Calculated properties

Within DFT-HSE06, Sb substituting for Sn in SnGe2Si5 (space group Amm2) (25% Sb) is found to have a computed largest eigenvalue gap in the neighborhood of the Fermi level of 0.417 eV and a computed gap between the highest occupied and lowest unoccupied levels of 0.000 eV.

a CaPtAl(010) slab (space group Pbcm) (7.5 Å film) was studied in DFT-PBEsol, where its surface energy per unit area equals 1.43 J/m^2.

Within DFT-HSE06, a neutral vacant oxygen site (site 3 of 4) in Al₂Si₂O₇ (space group P2₁/c) (44-atom cell, from the pure elements) (remark: doubtful: it includes the strain energy of another functional's geometry) is found to have a defect formation enthalpy ΔH_f of 5.49 eV.

Within r²SCAN+D3(BJ)-ATM, a neutral interstitial helium atom in Ti₃WAl₂ (space group P4/mmm) (24-atom cell) is found to have a density of states within about 0.4 eV of the Fermi energy of 0.643 states/eV per atom.

Within DFT-PBEsol, a LaIr₂PdAl₄(101̄0) slab (space group R3̄m) (6.1 Å film) is found to have a density of states within about 0.2 eV of the Fermi energy of 0.585 states/eV per atom.

A (112̄0)-cut slab of Ni₂Ga₂Al (about 8 Å thick (on the ordered crystal's own axes), with Si for the outermost Al) was studied in DFT-r2SCAN, where its density of states within about 0.2 eV of the Fermi energy equals 0.403 states/eV per atom.

an orthorhombic antiperovskite Sr₃SiO(001) slab (14.1 Å film) was studied in DFT-r2SCAN, where its computed minimum vertical band gap equals 0.262 eV. In the lab, Sr3SiO (Pnma) shows an optical gap of 0.84 eV (from a Tauc plot for a direct gap, at room temperature, by diffuse reflectance, on a pressed powder).

Mg substituting for Ag in Y5Rh2Ag (space group Fmmm) (1 in 4) was studied in DFT-HSE06, where its substitution energy equals 0.70 eV.

Within SevenNet-0 (machine-learned potential), Zr₂TeSe (space group Pmc2₁) is found to have a compression modulus of 90 GPa.

As substituting for Se in MgIn2Se4 (space group P-42m) (1 in 16) was studied in DFT-r2SCAN, where its computed largest eigenvalue gap in the neighborhood of the Fermi level equals 1.064 eV and its computed gap between the highest occupied and lowest unoccupied levels equals 1.064 eV.

Within DFT-r2SCAN, a silver-for-vanadium substitution in CV₂ (space group P3̄m1) (1 in 18) is found to have a substitution energy of 3.68 eV.

Within MS0, Ta substituting for W in WOCl4 (space group I4) (1 in 5) (remark: doubtful: it includes the strain energy of another functional's geometry) is found to have a substitution energy of -1.00 eV.

A neutral tungsten-on-cobalt antisite defect in WCoPt (space group Imm2) (27-atom cell, from the pure elements) was studied in DFT-HSE06 (remark: doubtful: it includes the strain energy of another functional's geometry), where its defect formation enthalpy ΔH_f equals 0.57 eV.

RbNaMg₂Bi₂ (space group P4mm) was studied in DFT-r2SCAN, where its lattice constant a equals 4.816 Å and its length of lattice vector c equals 8.757 Å.

Within DFT-r2SCAN, Ti₂Pd₃ (space group Cmcm) is found to have a density of states within about 0.4 eV of the Fermi energy of 0.788 states/eV per atom.

Within HISS, a neutral iodine self-interstitial in I (space group P2/c) (32-atom cell, from the pure elements) (remark: doubtful: it includes the strain energy of another functional's geometry) is found to have a defect formation enthalpy ΔH_f of 2.01 eV.

A (010) film of YPt2In (about 9 Å thick (on the ordered crystal's own axes), with Ga for the outermost In) was studied in DFT-r2SCAN, where its work function φ equals 4.01 eV.

Within DFT-HSE06, a cadmium-for-gallium substitution (next to 1 In, 1 S and 2 Se) in a sheet of In₃GaSe₃S (1 in 4) (remark: doubtful) is found to have an E_vac − E_CBM of 5.44 eV.

an IrCo₄(100) slab (space group I4/m) (8.4 Å film) was studied in DFT-r2SCAN, where its surface energy per unit area equals 2.58 J/m^2.

a NbPd(110) slab (space group P4/mmm) (11.8 Å film) was studied in DFT (LDA), where its density of states within about 0.2 eV of the Fermi energy equals 0.887 states/eV per atom.

a MgRhPdZn(110) slab (space group F4̄3m) (6.4 Å film) was studied in DFT-HSE06, where its computed energy band gap equals 0.00 eV.

Within HLE16, a B₂PSb(112̄0) slab (space group R3m) (10.4 Å film) is found to have a VBM depth below vacuum of 5.90 eV.

Within r²SCAN+SOC, a W₂Mo₁₃(110) slab (space group P1̄) (8.4 Å film) (remark: doubtful: a label or description may not fit the structure that was computed) is found to have a work function φ of 3.66 eV.

A tin-for-ruthenium substitution in RuI₃ (space group P3̄1m) (1 in 6) was studied in r²SCAN+rVV10, where its lattice constant a equals 6.921 Å, its length of lattice vector c equals 6.555 Å, its mean dopant-site bond length (CN = 6) equals 2.898 Å and its change in average atomic volume equals 4.844 %.